Computed values

[HSEsol+SOC] (100) BaRuP surface [P4/nmm, #129], 6.0 Å film: calculated electronic band gap = 0.00 eV
[r²SCAN] (010) Pb3SeTe2 surface [Pmmn, #59], 12.7 Å film: calculated electronic band gap = 1.34 eV
[PBEsol] RbSb [P21/c]: calculated electronic band gap = 0.64 eV; vs measured: RbSb (phase not stated): band gap = 0.88 eV
[HSE06+D3] InSb3SeSTe4 [Pm, #6]: calculated electronic band gap = 0.65 eV
[r²SCAN] (10-10) IrNi surface [R-3m, #166], 5.3 Å film: calculated electronic band gap = 0.00 eV
[PBEsol] (100) ScCuOS surface [P4/nmm, #129], 7.2 Å film (remark: doubtful: the cells may differ in a second way, such as a distortion that only some of them made, so their differences needn't come from the stated change): calculated electronic band gap = 1.54 eV
[GW (G0W0 from HSE06)] NaCd2InS4 [Cm, #8]: calculated electronic band gap = 2.88 eV
[HSEsol] Y3CuAg2 [P4/mmm]: calculated electronic band gap = 0.00 eV
[HISS] TaSeTe [P3m1], sheet, 2 layers: calculated electronic band gap = 0.00 eV
[HSE06] (11-20) Co2Ag3Cu surface [P3m1, #156], 6.7 Å film: calculated electronic band gap = 0.00 eV
[PBEsol] CaY8 [I4/mmm, #139]: calculated electronic band gap = 0.00 eV
[LDA] molybdenum diphosphide [P21, #4]: calculated electronic band gap = 0.00 eV; vs measured: MoP2 (orthorhombic Cmc21): band gap = 0 eV (metallic, no gap)
[HISS] (100) lanthanum yttrium sulfide surface [P21/m, #11], 15.6 Å film: calculated electronic band gap = 2.32 eV
[rev-vdW-DF2] (110) PdZn5 surface [Amm2, #38], 4.6 Å film: calculated electronic band gap = 0.00 eV
[LDA] (11-20) ordered Cd0.25Zn0.75S0.5Te0.5 surface [P3m1, #156], 4.1 Å film: calculated electronic band gap = 2.56 eV
[HSE06] CsGdSe2 [R-3m, #166]: calculated electronic band gap = 2.37 eV